First-principles data

InAl2P2N (I-4m2) by GGA-PBEsol (remark: without LO-TO splitting) → highest Γ-point phonon frequency 484 1/cm
cubic aluminum antimonide, under 6 GPa by PET-OMAD-S (machine-learned potential) (remark: without LO-TO splitting) → highest Γ-point phonon frequency 347 1/cm; vs expt.: AlSb (F-43m) at ambient pressure: highest zone-centre phonon 319 cm⁻¹ (infrared reststrahlen reflectivity)
ThCr2Si2-type As2BaPd2 by PET-OMat-S (machine-learned potential) (remark: without LO-TO splitting) → highest Γ-point phonon frequency 164 1/cm
TaSiC2 (P3m1) by GGA-PBEsol (remark: without LO-TO splitting) → highest Γ-point phonon frequency 730 1/cm
AgAl (I41/amd) by GGA-PBEsol (remark: without LO-TO splitting) → highest Γ-point phonon frequency 268 1/cm
zinc-blende copper(I) bromide, under 1 GPa by GGA-PBEsol (remark: without LO-TO splitting) → highest Γ-point phonon frequency 153 1/cm; vs expt.: CuBr (F-43m) at ambient pressure: highest zone-centre phonon 135 cm⁻¹ (77 K, inelastic neutron scattering)
B2 MgY (Pm-3m), +0.8% axial strain in the [110] direction by GGA-PBEsol (remark: without LO-TO splitting) → highest Γ-point phonon frequency 230 1/cm
AgAl5MoW (P4/mmm) by GGA-PBEsol (remark: without LO-TO splitting) → highest Γ-point phonon frequency 357 1/cm
ceria (CeO2) (Fm-3m), +1.5% biaxial strain in the (001) plane by GGA-PBEsol (remark: without LO-TO splitting) → highest Γ-point phonon frequency 444 1/cm; vs expt.: unstrained CeO2 (cubic fluorite, Fm-3m): highest zone-centre phonon 464 cm⁻¹ (ceramic, 300 K, Raman scattering)
rock-salt rubidium bromide, under 1.5 GPa by rSCAN (remark: without LO-TO splitting) → highest Γ-point phonon frequency 107 1/cm; vs expt.: RbBr (Fm-3m): highest zone-centre phonon 88 cm⁻¹ (film, far-infrared transmission)
omega-titanium, (0001) in-plane biaxial strain of -0.5% by r²SCAN (remark: without LO-TO splitting) → highest Γ-point phonon frequency 236 1/cm
Be2P2Pb (P-3m1) by PET-MAD-S 1.6 (machine-learned potential) (remark: without LO-TO splitting) → highest Γ-point phonon frequency 485 1/cm
Au2CuIn (P-6m2) by PET-OMAD-S (machine-learned potential) (remark: without LO-TO splitting) → highest Γ-point phonon frequency 207 1/cm
In2Na (P63/mmc) by GGA-PBEsol (remark: without LO-TO splitting) → highest Γ-point phonon frequency 165 1/cm
Al2CuNi (P-6m2) by LDA (remark: without LO-TO splitting) → highest Γ-point phonon frequency 360 1/cm
Al2RhTi (P4/mmm), in the TiAgAl2 lattice by r²SCAN (remark: without LO-TO splitting) → highest Γ-point phonon frequency 359 1/cm
Al2AsInP2 (P3m1) by GFN1-xTB (tight binding) (remark: without LO-TO splitting) → highest Γ-point phonon frequency 378 1/cm
YTaSe4 (P2/c) by PET-OMAD-S (machine-learned potential) (remark: without LO-TO splitting) → highest Γ-point phonon frequency 266 1/cm
B2 nickel beryllide by GGA-PBEsol (remark: without LO-TO splitting) → highest Γ-point phonon frequency 501 1/cm
N3Nb2Ti (P-6m2) by GGA-PBEsol (remark: without LO-TO splitting) → highest Γ-point phonon frequency 633 1/cm
zinc-blende lithium iodide (F-43m) by PET-OMAD-S (machine-learned potential) (remark: without LO-TO splitting) → highest Γ-point phonon frequency 261 1/cm; vs expt.: LiI (Fm-3m): highest zone-centre phonon 144 cm⁻¹ (film, far-infrared transmission)
antiperovskite NSbSr3 (Pm-3m), under 1 GPa by GGA-PBEsol (remark: without LO-TO splitting) → highest Γ-point phonon frequency 245 1/cm
magnesium silicide (Fm-3m), (110) in-plane biaxial strain of -1% by GGA-PBEsol (remark: without LO-TO splitting) → highest Γ-point phonon frequency 297 1/cm; vs expt.: unstrained Mg2Si (Fm-3m): highest zone-centre phonon 267 cm⁻¹ (at 300 K)
rock-salt barium sulfide (Fm-3m) by GGA-PBEsol (remark: without LO-TO splitting) → highest Γ-point phonon frequency 147 1/cm; vs expt.: highest zone-centre phonon 150 cm⁻¹ (infrared reflection TO mode)
GaBP2 (P3m1) by SCAN (remark: without LO-TO splitting) → highest Γ-point phonon frequency 719 1/cm
TaWAl6 (Cmmm) by r²SCAN (remark: without LO-TO splitting) → highest Γ-point phonon frequency 407 1/cm
wurtzite aluminum nitride by GGA-PBEsol (remark: without LO-TO splitting) → highest Γ-point phonon frequency 715 1/cm; vs expt.: AlN (F-43m): highest zone-centre phonon 646 cm⁻¹ (film, infrared spectroscopic ellipsometry)
ScAlN2 (R3m) by GGA-PBEsol (remark: without LO-TO splitting) → highest Γ-point phonon frequency 687 1/cm
ordered Hg0.5Mg0.5S (P3m1) by GGA-PBEsol (remark: without LO-TO splitting) → highest Γ-point phonon frequency 328 1/cm
CoNiSn2 (P4/mmm) by PET-OMat-S (machine-learned potential) (remark: without LO-TO splitting) → highest Γ-point phonon frequency 168 1/cm
hexagonal GaInO3 (P63/mmc) by GGA-PBEsol (remark: without LO-TO splitting) → highest Γ-point phonon frequency 648 1/cm
Ga2PSb (P-4m2) by PET-OMAD-S (machine-learned potential) (remark: without LO-TO splitting) → highest Γ-point phonon frequency 319 1/cm